Calculated properties

| Formula | Space group | Method | Bulk modulus [GPa] | observed |
|---|---|---|---|---|
| Ag2GeO3 | P-1 | r2SCAN | 73 | - |
| Sr4Pt6O19 | I23 | PBEsol | 106 | - |
| monoclinic Sr2CaNb4O8Te | P21/m | r2SCAN | 121 | - |
| trigonal Cd2ZnI6 | P-31m | r2SCAN | 13 | - |
| tetragonal Au5CdSi | P4/mmm | r2SCAN | 131 | - |
| Hf4IrPt3Sn4 | P-43m | r2SCAN | 154 | - |
| trigonal Zr2CI2 | P-3m1 | r²SCAN+D4 | 46 | - |
| tetragonal zinc silicon arsenide (ZnSiAs2) | P-42c | r²SCAN+rVV10 | 80 | - |
| Sr4GeSiB4O14 | P1 | r2SCAN | 106 | - |
| rhombohedral Mg5SiAs2 | R-3m | r2SCAN | 58 | - |
| cubic HfIr3H | Pm-3m | r2SCAN | 297 | - |
| monoclinic NaPb2Mn2V3O12 | C2/c | r²SCAN+U | 82 | - |
| hexagonal Na3HTe | P63/mmc | r2SCAN | 25 | - |
| tetragonal Ti2Nb3Cu2 | I4/mmm | r2SCAN | 154 | - |
| monoclinic Nb6V3O11 | C2 | r²SCAN+U | 173 | - |
| orthorhombic BaAu2SiSe4 | I222 | r²SCAN+rVV10 | 35 | - |
| cubic AlTa7N8 | Fm-3m | r2SCAN | 338 | - |
| monoclinic MnFeGe2 | P21 | r2SCAN | 92 | - |
| cubic calcium copper titanate (CaCu3Ti4O12) | Im-3 | r²SCAN+U | 227 | bulk modulus 212 GPa (powder, energy-dispersive X-ray diffraction to 46 GPa at room temperature) |
| Hf4CN3 | P63mc | r2SCAN | 268 | - |
| tetragonal Ni2RuAl3 | P4/mmm | r2SCAN | 189 | - |
| orthorhombic BaAg8 | Cmcm | r2SCAN | 65 | - |
| Y3ScSi4O14 | P2 | r2SCAN | 152 | - |
| tetragonal Sc2Ni2SnTe | P-4m2 | r²SCAN+rVV10 | 110 | - |